{"formula": "Ca2La2Pd2CuAg", "sg": "Cm", "case": "at 0.5 GPa", "xc": "r2SCAN", "density of states N(E) averaged over approximately EF ± 0.2 eV [states/eV per atom]": 0.665}
{"formula": "GeSiC", "sg": "P-3m1", "xc": "rev-vdW-DF2", "average volume per atom [Å³ per atom]": 15.0}
{"formula": "La3Zn2N3P2", "sg": "I4/mmm", "xc": "MS-PBEl", "calculated bandgap energy [eV]": 0.00}
{"formula": "orthorhombic AgAlO2", "case": "+1.5% uniaxial strain along [010]", "xc": "r2SCAN", "strong optical absorption onset E_onset at 10 μm⁻¹ [eV]": 4.085, "R(589 nm) [%]": 11.43, "index of refraction at 589 nm": 2.014, "k (589 nm)": 0.104, "index of refraction at 193 nm": 2.076, "k (193 nm)": 0.538}
{"formula": "BaAg2SnSe4", "sg": "P2", "xc": "MACE-MPA-0 (machine-learned potential)", "average volume per atom [Å³ per atom]": 28.4, "experiment": "BaAg2SnSe4 (I222): volume = 27.81 Å³/atom (298 K, diffraction)"}
{"formula": "Au2HgSiSTe3", "sg": "Cm", "xc": "SevenNet-0 (machine-learned potential)", "remark": "without LO-TO splitting", "top zone-centre optical mode [cm^-1]": 470}
{"formula": "B5N3PAs", "sg": "Imm2", "xc": "MVS", "conduction-band effective mass [m₀]": 0.32}
{"formula": "Ba2ZnB2O6", "sg": "R-3m", "xc": "WC", "remark": "doubtful: the cell is unstable against strain in DFT", "single-crystal elastic constant C11 [GPa]": 215.2, "single-crystal elastic constant C12 [GPa]": 151.9, "single-crystal elastic constant C13 [GPa]": 56.73, "single-crystal elastic constant C33 [GPa]": 112.0, "single-crystal elastic constant C44 [GPa]": -4.18}
{"formula": "BaNbS3", "sg": "Pm-3m", "xc": "HSE12s", "calculated bandgap energy [eV]": 0.00}
{"formula": "ordered Cs1.5Rb0.5IrClBr5", "sg": "Pmm2", "case": "at 8 GPa", "xc": "r2SCAN", "average volume per atom [Å³ per atom]": 25.5}
{"formula": "K2TaAlO6", "sg": "P4/mmm", "case": "P4/mmm order with 33% unlike pairs", "xc": "r2SCAN", "relative energy vs. Fm-3m ordering [meV per atom]": 30.87}
{"formula": "TiNbNi2Zn2", "sg": "P-3m1", "xc": "r2SCAN", "density of states N(E) averaged over approximately EF ± 0.2 eV [states/eV per atom]": 0.456}
{"formula": "MgNi2O3", "sg": "Cmmm", "xc": "HSE06", "remark": "doubtful: the run may have ended in a false, metastable or unconverged electronic or spin state", "maximum site-projected spin moment [μB]": 0.002}
{"formula": "In2Ga5As7", "sg": "R3m", "xc": "PET-OMat-S+D3(BJ) (machine-learned potential)", "lowest q = 0 optical phonon frequency ν_opt (minus sign if imaginary) [cm^-1]": 28.14}
{"formula": "ordered ZnSe0.2Te0.8", "sg": "Cm", "case": "+3% uniaxial strain along [001]", "xc": "CHGNet 0.3.0 (machine-learned potential)", "average volume per atom [Å³ per atom]": 28.6}
{"formula": "C2Cl4N3As", "sg": "Cmcm", "xc": "r2SCAN+D3(BJ)", "remark": "doubtful", "orientationally averaged effective hole mass (harmonic average) [m₀]": 1.927}
{"formula": "SnHg3S4", "sg": "P-43m", "case": "+2% biaxial strain in the (001) plane", "xc": "r2SCAN+SOC", "average volume per atom [Å³ per atom]": 27.7}
{"formula": "ordered MgSe0.125Te0.875", "sg": "Pmm2", "case": "+1.5% uniaxial strain along [010]", "xc": "PBEsol", "orientationally averaged effective hole mass (harmonic average) [m₀]": 0.431, "strain energy [meV per atom]": 0.744, "axial stress under uniaxial loading (tensile positive) [GPa]": 0.488}
{"formula": "4H-ZnS", "case": "-1% uniaxial strain along [1-100]", "xc": "B3PW91", "calculated bandgap energy [eV]": 3.54, "experiment": "unstrained ZnS (4H, P63mc): band gap = 3.85 eV"}
{"formula": "BaPtCdGa2", "sg": "I-4m2", "xc": "HSE06", "calculated bandgap energy [eV]": 0.00}
{"formula": "BaMg2P2O8", "sg": "P-3", "case": "-3% biaxial strain in the (0001) plane, other dimensions held", "xc": "TASK", "remark": "doubtful", "orientationally averaged effective hole mass (harmonic average) [m₀]": 5.107}
{"formula": "BaPt2P", "sg": "I4_1/amd", "case": "+1.5% biaxial strain in the (110) plane", "xc": "r2SCAN", "average volume per atom [Å³ per atom]": 26.4}
{"formula": "U2W", "sg": "I4/mmm", "xc": "PET-MAD-S 1.6 (machine-learned potential)", "ΔEf [eV per atom]": 0.19}
{"formula": "PdS2Br6", "sg": "P-1", "case": "at 8 GPa", "xc": "TASK", "remark": "doubtful", "orientationally averaged effective hole mass (harmonic average) [m₀]": 0.470}
{"formula": "body-centered tetragonal BN", "xc": "PBEsol", "average volume per atom [Å³ per atom]": 6.1, "experiment": "BN (F-43m): volume = 5.91 Å³/atom (diffraction)"}
{"formula": "MoCr4Zn", "sg": "F-43m", "xc": "PET-OMat-S (machine-learned potential)", "average volume per atom [Å³ per atom]": 12.9}
{"formula": "Co2NiPd2Al5", "sg": "P-1", "xc": "r2SCAN", "calculated bandgap energy [eV]": 0.00}
{"formula": "Fe2PtAl3", "sg": "P4/mmm", "case": "+1% uniaxial strain along [100]", "xc": "SOGGA", "magnetization M [Bohr magnetons per atom]": 0.09}
{"formula": "ordered RuCo4In2.5Ga0.5", "sg": "I4/mmm", "xc": "r2SCAN", "magnetization M [Bohr magnetons per atom]": 0.80}
{"formula": "CH3BrClF", "sg": "Pnma", "xc": "r2SCAN+rVV10", "orientationally averaged effective hole mass (harmonic average) [m₀]": 1.633}
{"formula": "LuNi3Si2", "sg": "P6/mmm", "case": "+1.5% biaxial strain in the (0001) plane, other dimensions held", "xc": "PET-OMAD-S (machine-learned potential)", "strain energy [meV per atom]": 5.828, "mean biaxial stress (tension positive) [GPa]": 4.531}
{"formula": "HfMo2Se8", "sg": "P-3m1", "xc": "MACE-MPA-0 (machine-learned potential)", "remark": "doubtful: it includes the strain energy of another functional's geometry", "ΔEf [eV per atom]": -0.28}